Formula & Space group & Case & Theory & Computed widest gap near the Fermi level [eV] & Computed gap between filled and empty levels [eV] & experimental value \\
\hline
BN & P-6m2, No. 187 & -3% biaxial strain in the (0001) plane & DFT (LDA) & 4.315 & 4.315 & unstrained BN (P-6m2): optical gap 6.04 eV (deep-UV cryogenic micro-photoluminescence of the exciton) \\
ordered Ge0.4Si0.6 & R3m, No. 160 & Al_Si (site 5 of 6), substituted fraction x = 1/24 & DFT-PBE & 0.244 & 0.000 & - \\
HfZrSi2O8 & I-4m2, No. 119 & V_Si^{×} (site 1 of 2), calculated in a cell of 36 atoms & r2SCAN+rVV10 & 3.669 & 0.077 & - \\
Sb2S3 & - & I substituting for S (6-fold site) in a sheet, under -0.5% of biaxial strain in its plane, 16.7% I & DFT (LDA) & 0.379 & 0.000 & - \\
Cs5AgSe3 & P31m, No. 157 & V_Se^{×}, calculated in a cell of 27 atoms & HSEsol & 1.987 & 1.987 & - \\
Hg2SiO4 & Fddd, No. 70 & - & vdW-DF-cx & 1.191 & 1.191 & - \\
O3-LiCoO2 & - & - & WC & 1.044 & 1.044 & - \\
Ga2AlPAs2 & Pm, No. 6 & Mg_Al (next to 3 As and 1 P), substituted fraction x = 1/4 & RPBE & 0.553 & 0.000 & - \\